Crystal, Symmetry, System, Theory, Remark, Result, measured
PdSe, R-3m, -, r²SCAN+rVV10, -, DOS within ~0.2 eV of EF 0.532 states/eV per atom; average Fermi velocity 6.699 10⁵ m/s; arithmetic mean of the Voigt and Reuss shear moduli 18.02 GPa; polycrystalline Young's modulus (Hill) 49.63 GPa; c11 111.5 GPa; c12 78.57 GPa, -
hexagonal Co2Nb, P63/mmc, -, PET-OMat-S (machine-learned potential), -, volume per atom 12.7 Å^3/atom, Co2Nb (Fd-3m): volume = 12.95 Å³/atom (diffraction)
rhombohedral CO2 (carbon dioxide), R-3m, under an applied pressure of 1 GPa, HSE06+D3, doubtful: two programs disagree under rVV10, c-axis lattice parameter 5.297 Å; volume change -10.40 %, -
orthorhombic Mo3Pt5, Pbam, -, SevenNet-0 (machine-learned potential), without LO-TO splitting, highest optical phonon frequency at Γ 192 1/cm, -